{"formula": "Pd2Ni5", "sg": "C2/m", "case": "ferromagnetic", "xc": "r2SCAN", "computed bandgap energy [eV]": 0.0}
{"formula": "zinc-blende ZnS", "sg": "F-43m", "case": "uniaxial strain ε = +0.8% along [111]", "xc": "GW (G0W0 from PBE)", "computed bandgap energy [eV]": 3.3, "measured": "unstrained ZnS (zincblende, F-43m): band gap 3.54 eV (300 K, direct)"}
{"formula": "PbTiO3", "sg": "R32", "case": "at the lattice parameters of PbSnO3", "xc": "revPBE", "computed bandgap energy [eV]": 0.8}
{"formula": "ScAlO3", "sg": "Pm-3m", "xc": "LDA", "computed bandgap energy [eV]": 1.4}
{"formula": "Se", "sg": "P3_121", "case": "uniaxial strain ε = -2% along [11-20]", "xc": "PBE+D3(BJ)", "computed bandgap energy [eV]": 0.4, "measured": "unstrained Se (P3121): band gap 1.8 eV (298 K)"}
{"formula": "HfTiO4", "sg": "P-42_1m", "case": "(110) plane strained biaxially by -0.8%", "xc": "PBE", "computed bandgap energy [eV]": 2.3, "measured": "HfTiO4 (orthorhombic, Pbcn): optical gap 3.42 eV (nanostructure, nanocrystalline sputtered film, allowed indirect transition, optical transmission)"}
{"formula": "wurtzite SiC", "case": "(0001) plane strained biaxially by +2%", "xc": "HSE06", "computed bandgap energy [eV]": 3.5, "measured": "unstrained SiC (2H, P63mc): band gap 3.2 eV"}
{"formula": "SnBi2Te4", "sg": "I-4m2", "case": "-1% uniaxial strain along [001]", "xc": "HSEsol", "computed bandgap energy [eV]": 0.0}
{"formula": "MnO2", "sg": "P4_2nm", "xc": "HSE06", "computed bandgap energy [eV]": 2.3, "measured": "MnO2 (β, P42/mnm): band gap 0.26 eV"}
{"formula": "WMoCo6", "sg": "P-6m2", "case": "uniaxial strain ε = -1% along [11-20]", "xc": "PBE", "computed bandgap energy [eV]": 0.0}
{"formula": "GeSi3", "sg": "C2/m", "xc": "r2SCAN", "computed bandgap energy [eV]": 0.7}
{"formula": "HfSSe", "case": "atomically thin sheet, biaxially strained in plane by +1.6%", "xc": "WC", "computed bandgap energy [eV]": 0.9}
{"formula": "Sr2HfZrO6", "sg": "Pmna", "xc": "PBE0@PBE", "computed bandgap energy [eV]": 6.3}
{"formula": "rock-salt CaTe", "sg": "Fm-3m", "xc": "GW (G0W0 from PBE)", "computed bandgap energy [eV]": 3.1, "measured": "optical gap 4.1 eV"}
{"formula": "AgYS2", "sg": "R-3m", "xc": "PBE", "computed bandgap energy [eV]": 2.0}
{"formula": "CsCl-type BaS", "xc": "HSE06", "computed bandgap energy [eV]": 2.3, "measured": "BaS (rock salt, Fm-3m): band gap 3.8 eV"}
{"formula": "Sn2SSe3", "sg": "P3m1", "case": "biaxially strained by -2.25% in the (0001) plane, cell otherwise fixed", "xc": "HSE06@PBE", "computed bandgap energy [eV]": 1.0}
{"formula": "stishovite (SiO2)", "sg": "P42/mnm", "xc": "GW (G0W0 from PBE)", "computed bandgap energy [eV]": 8.5, "measured": "optical gap 8.75 eV (single crystal, 290 K, optical absorption threshold)"}
{"formula": "TlGaS2", "sg": "P3m1", "xc": "SCAN", "computed bandgap energy [eV]": 0.7, "measured": "TlGaS2 (monoclinic layered, C2/c): band gap 2.46 eV (300 K)"}
{"formula": "NaCa", "sg": "P4/mmm", "xc": "PBEsol", "computed bandgap energy [eV]": 0.0}
{"formula": "CdZnTe2", "sg": "P-4m2", "xc": "B3LYP", "computed bandgap energy [eV]": 2.1}
{"formula": "MgO", "sg": "Fm-3m", "case": "+2.4% biaxial strain in the (001) plane, other dimensions held", "xc": "GW (G0W0 from PBEsol)", "computed bandgap energy [eV]": 6.3, "measured": "unstrained MgO (Fm-3m): band gap 7.7 eV (approximate)"}
{"formula": "ZnSiN2", "sg": "P3m1", "case": "+1.6% axial strain along [1-100] at fixed cross-section", "xc": "HSE06@PBE", "computed bandgap energy [eV]": 2.1}
{"formula": "CdCo2SnO6", "sg": "R3", "xc": "mBJ", "computed bandgap energy [eV]": 2.9}
{"formula": "AgAlO2", "sg": "Pna2_1", "case": "at p = 8 GPa", "xc": "r2SCAN+D3(BJ)", "computed bandgap energy [eV]": 1.4, "measured": "AgAlO2 (Pna21) at ambient pressure: band gap 2.83 eV"}
{"formula": "Al4N3P", "sg": "P-6m2", "xc": "LDA", "computed bandgap energy [eV]": 1.1}
{"formula": "W2Mo2S7Se", "sg": "P3m1", "case": "at p = 1 GPa", "xc": "HSE06@PBE", "computed bandgap energy [eV]": 1.2}
{"formula": "Ga2Se3", "sg": "P6_122", "xc": "HSE06@PBE", "computed bandgap energy [eV]": 2.1, "measured": "Ga2Se3 (phase not stated): band gap 2.0 eV"}
{"formula": "PdPt2Co3O6", "sg": "C2/m", "case": "at 16 GPa", "xc": "WC", "computed bandgap energy [eV]": 0.0}
{"formula": "DyFeNi4", "sg": "P-6m2", "xc": "PBEsol", "computed bandgap energy [eV]": 0.0}
{"formula": "Y2O3", "sg": "P42/mcm", "xc": "PBE0@PBE", "computed bandgap energy [eV]": 2.8, "measured": "Y2O3 (Ia-3): band gap 5.6 eV (approximate value)"}
{"formula": "InGa3Te2Se2", "sg": "P3m1", "xc": "HSE06@PBE", "remark": "doubtful: the step to a band edge, which was taken from another method's bands, may not hold here", "computed bandgap energy [eV]": 0.0}